Simulation summary

formula; symmetry; system; functional; remark; result; experiment
monazite-type LaVO4; -; -; HSEsol; without LO-TO splitting; highest zone-center phonon 935 cm⁻¹; highest zone-centre phonon 874.1 cm⁻¹ (monoclinic monazite, powder, 300 K, Raman spectroscopy)
Sr2Bi2O5; No. 62; structure relaxed at the r²SCAN level; HISS; -; computed least direct gap 3.65 eV; -